| crystal | symmetry | theory | result | measured |
|---|---|---|---|---|
| C8H6N2O4 | C2221 | r²SCAN+rVV10 | G 6.1 GPa; elastic modulus 16.4 GPa; Poisson's ratio ν 0.34; theoretical density 1.73 g cm⁻³; bulk modulus of elasticity 16.3 GPa; Ranganathan–Ostoja-Starzewski anisotropy index 3.0 | - |
| RuCuZnGa | F-43m | r2SCAN meta-GGA | spectral reflectance R(λ) at 450 nm 42 %; spectral reflectance R(λ) at 550 nm 51 %; spectral reflectance R(λ) at 633 nm 56 %; spectral reflectance R(λ) at 650 nm 58 % | - |
| monoclinic InFeCsCl$_{6}$ | C2 | r²SCAN+U+rVV10 | hole effective mass along the a axis 4.5 m_0 | - |
| orthorhombic Mn$_{3}$CaO$_{6}$ | Cmc2$_{1}$ | r²SCAN+U | volume per atom 11 Å3/atom | Mn3CaO6 (P21/c): volume 10.85 Å³/atom (diffraction) |
| Cs2Cu3HfF12 | R-3m | HSE06 hybrid DFT | computed bandgap 4.7 eV | - |
| orthorhombic Ga$_{6}$YCa$_{5}$ | Immm | r2SCAN meta-GGA | ε$_{2}$^inter(3 eV) 9.7; ε$_{2}$^inter(5 eV) 4.4 | - |
| monoclinic PtPdSc$_{2}$Sb$_{2}$ | Pm | r2SCAN meta-GGA | average volume of scandium atoms by Bader partitioning 11.4 Å³; average volume of palladium atoms by Bader partitioning 22.9 Å³; average volume of platinum atoms by Bader partitioning 26.4 Å³; average volume of antimony atoms by Bader partitioning 27.8 Å³ | - |
| hexagonal Au$_{5}$Cu | P-62m | r2SCAN meta-GGA | ε$_{2}$^inter(0.5 eV) 32; ε$_{2}$^inter(0.75 eV) 7.8; ε$_{2}$^inter(1 eV) 3.5; ε$_{2}$^inter(1.25 eV) 2.6; ε$_{2}$^inter(1.5 eV) 3.1; ε$_{2}$^inter(2 eV) 7.8 | - |
| monoclinic In$_{2}$MoO$_{10}$Te$_{2}$ | P2$_{1}$/c | HSE06 hybrid DFT | computed lowest direct bandgap 3.99 eV; bandgap calculated with spin–orbit coupling (SOC) 3.91 eV; computed SOC-corrected minimum direct gap 3.98 eV | - |
| orthorhombic Pd$_{5}$Ni$_{2}$Fe | Pbam | r2SCAN meta-GGA | μ$_{0M}$ 0.71 T; spin polarization at the Fermi level -63 % | - |
| Hg2PO3F | Ibam | r2SCAN meta-GGA | minimum P–O interatomic distance 1.51 Å; minimum P–F interatomic distance 1.58 Å; minimum Hg–O interatomic distance 2.32 Å | - |
| rhombohedral V$_{2}$KCsCl$_{8}$ | R-3 | r²SCAN+U+rVV10 | on-site magnetic moment m_V 1.66 μ_B | - |